* Ti10Hg2PbB16 in P3m1: r²SCAN bulk modulus B 192 GPa
* OsMoC in Pnnm, orthorhombic: r²SCAN bulk modulus B 373 GPa
* Hf15AuSr16O48 in P-1, triclinic: r²SCAN bulk modulus B 165 GPa
* V4Ta2O9 in P-3c1, trigonal: r²SCAN bulk modulus B 181 GPa
* G-phase Ni16Fe6Si7: r²SCAN bulk modulus B 205 GPa
* BaVP2O8 in C2/m, monoclinic: r2SCAN+U bulk modulus B 69 GPa
* FeNi3CsO8 in R-3m, rhombohedral: r2SCAN+U bulk modulus B 58 GPa
* Ti7V2B6C5 in Cmmm: r²SCAN bulk modulus B 260 GPa
* Ni7PdAl2 in P4/m: r²SCAN bulk modulus B 200 GPa
* InAgTe2 in P-4m2, tetragonal: r2SCAN+rVV10 bulk modulus B 45 GPa; vs lab value: InAgTe2 (I-42d): bulk modulus 34.01 GPa (powder)
* Ni16Dy6Si7 in Fm-3m, cubic: r²SCAN bulk modulus B 154 GPa
* NaGeSi2As3 in C2/m, monoclinic: r2SCAN+rVV10 bulk modulus B 29 GPa